Calculated properties

WC predicts that NbMoC (P4/nmm) has a density of states within about 0.2 eV of the Fermi level of 0.522 states/eV per atom. PBE predicts that CoPt2NiSi4 (Pm) has a formation energy of -0.6 eV per atom. PET-OMAD-S (machine-learned potential) gives PtAu (Imma) a volume of 16 Å³ per atom. LDA gives ordered ZnSe₀.₅Te₀.₅ (P3m1) an electron effective mass of 0.08 electron masses. GFN1-xTB (tight binding) predicts that γ-silicon nitride (Fd3̄m) (+2.4% (001) biaxial strain) has an electron effective mass of 0.93 electron masses. In experiments on Si3N4 (amorphous), the electron mass is 0.5 m_e (film, approximate value). r²SCAN predicts that Ag₃Cu₃Al₂ (R3̄m) has a density of states within about 0.2 eV of the Fermi level of 0.261 states/eV per atom. SevenNet-0 (machine-learned potential) gives Co₃PtNi₄Si₄ (Pm) a bulk modulus of 190 GPa. AM05 gives marcasite-type ruthenium diantimonide a volume of 21 Å³ per atom. Measurements on RuSb2 (Pnnm) find a volume of 21.05 Å³/atom (diffraction). rev-vdW-DF2 gives ordered W₀.₂₅Mo₀.₇₅Te₂ (Imm2) (uniaxially strained by +0.5% along [100]) a longest distance from W to its first shell of neighbours of 2.739 Å and a mean transverse strain of -0.106 %. PBEsol predicts that AgMg2GaSe4 (Pmn21) (+2.4% biaxial strain in the (010) plane) has a calculated smallest direct gap of 1.181 eV. PBEsol predicts that Cu₂S (copper(I) sulfide) (R3̄m) (remark: without LO-TO splitting) has a highest zone-center phonon of 398 cm⁻¹. r²SCAN predicts that Au2PbPSb (Amm2) (+3.6% uniaxial strain along [010], other dimensions held) has a density of states within about 0.2 eV of the Fermi level of 0.354 states/eV per atom. BLYP gives TiMoGe4 (P2/c) a volume of 17 Å³ per atom. PBEsol gives CaY₂CrO₆ (R3̄) a lattice constant a of 5.682 Å, a lattice constant c of 13.36 Å, a density of 4.880 g/cm³, a mean distance to the nearest neighbour of 2.015 Å, a shortest distance from Ca to its first shell of neighbours of 2.280 Å and a longest distance from Ca to its first shell of neighbours of 2.280 Å. PBEsol predicts that TiNbGe₂ (Cmmm) (pressurized to 5 GPa) has a density of states within about 0.2 eV of the Fermi level of 0.521 states/eV per atom and a mean Fermi velocity of 4.235 10⁵ m/s. PET-OMat-S (machine-learned potential) gives GaInN2 (R-3m) a shear modulus (Hill average) of 65.80 GPa, a Young's modulus (Hill average) of 175.2 GPa, an elastic constant C11 of 275.3 GPa, an elastic constant C12 of 165.6 GPa, an elastic constant C13 of 82.67 GPa and an elastic constant C33 of 345.5 GPa. MS2 predicts that AlPb₂NbO₆ (Pmm2) (lattice fixed to that of ScPb₂NbO₆) (remark: doubtful) has a hole mass (harmonic mean over directions) of 0.681 m_e. PBE predicts that V₃Mn₃B (Fd3̄m) has a magnetic moment of 0.3 μB per atom. HSE06@PBE predicts that Ga5InN6 (P3m1) (-1% biaxial strain in the (0001) plane) has a calculated band gap of 1.9 eV. PBE gives SrAg₄PbO₄ (C2) (+3% (010) biaxial strain) an energy relative to the unstrained cell of 7.339 meV/atom and a mean in-plane stress, positive in tension of 2.074 GPa. rSCAN predicts that WPtGe (P6̄2m) has a density of states within about 0.2 eV of the Fermi level of 0.582 states/eV per atom. PBEsol gives matlockite-type BaFI (+1.6% [100] uniaxial strain, lateral dimensions fixed) an energy relative to the unstrained cell of 1.010 meV/atom and a uniaxial stress, positive in tension of 0.925 GPa. PBEsol predicts that Ba2NbTiO6 (P4/mmm) (+3.6% shear strain between [100] and [001]) has a mean distance to the nearest neighbour of 2.164 Å, a shortest distance from Ti to its first shell of neighbours of 2.017 Å and a longest distance from Ti to its first shell of neighbours of 2.019 Å. PET-MAD-S 1.6 (machine-learned potential) predicts that eitelite Na₂MgC₂O₆ (pressurized to 5 GPa) has a volume of 10 Å³ per atom. When Na2MgC2O6 (R-3) at ambient pressure is measured, the volume is 10.54 Å³/atom (diffraction).